According to HSE06, monoclinic calcium manganese oxide Ca2Mn3O8 (C2/m, No. 12) has a net magnetic moment of 0.00 μB per atom.
At the evGW0 from r2SCAN level, tetragonal potassium aluminum telluride KAlTe2 (I4/mcm, No. 140) shows a least direct gap by evGW0 of 3.37 eV.
According to r²SCAN, cubic intermetallic Ta2WOs (Fm-3m, No. 225) has a volume of 16.3 Å³ per atom.
According to r²SCAN, monoclinic iron cobalt germanide Fe8Co2Ge (C2/m, No. 12) has a volume of 11.8 Å³ per atom.
At the r²SCAN level, orthorhombic intermetallic HfPtGa (Pnma, No. 62) shows a shear modulus of 59.7 GPa and a Young's modulus of 161 GPa.
According to r2SCAN+rVV10, a (102) slab of tetragonal Al2SiTe (I-42d, No. 122) has a surface energy of 0.88 J/m².
At the r²SCAN level, NiNb3S6 (P6322) shows a net magnetic moment of 0.00 μB per atom.
According to r²SCAN, cubic rhodium lead boride Rh6Pb2B (Fm-3m, No. 225) has a shear modulus of 88 GPa and a Young's modulus of 230 GPa.
At the the RPA on the volume (on r2SCAN's orbitals) level, thorianite (thorium dioxide) shows a volume by the RPA of 14.66 Å³ per atom. Measurements on it find a volume of 14.63 Å³/atom (diffraction).
At the HSE06 level, hexagonal CuLa3S7Si (P63, No. 173) shows a formation energy of -1.85 eV per atom.
At the r²SCAN level, YRhGe (Pnma) shows a formation energy of -1.05 eV per atom.
According to r2SCAN+rVV10, orthorhombic AlSbTeZn (Pmm2, No. 25) has a volume of 28.7 Å³ per atom.
According to r²SCAN, the (111) surface of Ti4Mn3Pt (Pmmm) has a surface energy of 2.04 J/m².
According to r²SCAN, tetragonal plutonium cobalt boride PuCo2B2 (I4/mmm, No. 139) has a formation energy of -0.40 eV per atom.
According to r²SCAN, ZnAlAsS (R3m) has a shear modulus of 40 GPa and a Young's modulus of 102 GPa.
At the r²SCAN level, tetragonal intermetallic TiPd2Al3 (P4/mmm, No. 123) shows a volume of 14.9 Å³ per atom.
At the r²SCAN level, tetragonal barium indium oxide Ba3In2O6 (I4/mmm, No. 139) shows a density of 6.41 g/cm³, an energy above competing phases of -16 meV/atom and a cohesive energy of 4.95 eV/atom.
At the r2SCAN+U level, monoclinic nickel vanadium oxide Ni2V4O9 (Cc, No. 9) shows a shear modulus of 89 GPa and a Young's modulus of 233 GPa.
According to r²SCAN, rhombohedral magnesium nickel hydride MgNi3H6 (R3, No. 146) has a density of 5.08 g/cm³, an energy above competing phases of 29 meV/atom, a cohesive energy of 3.07 eV/atom and a states at Fermi level of 0.23 per eV per atom.
According to r²SCAN, cubic intermetallic Zr6Rh7Al16 (Fm-3m, No. 225) (remark: the magnetic order is undecided) has a net magnetic moment of 0.08 μB per atom.
At the r²SCAN level, tetragonal Li2MgSe4Si (I-4, No. 82) shows a volume of 23.8 Å³ per atom.
According to r2SCAN+rVV10, rhombohedral lithium silver fluoride LiAgF2 (R-3m, No. 166) has a volume of 11.6 Å³ per atom.
At the r²SCAN level, hexagonal iron gallium boride Fe6Ga2B (P-62m, No. 189) shows a net magnetic moment of 1.67 μB per atom.
According to r²SCAN, tetragonal titanium aluminum antimonide Ti5AlSb2 (I4/mcm, No. 140) has a shear modulus of 72 GPa and a Young's modulus of 182 GPa.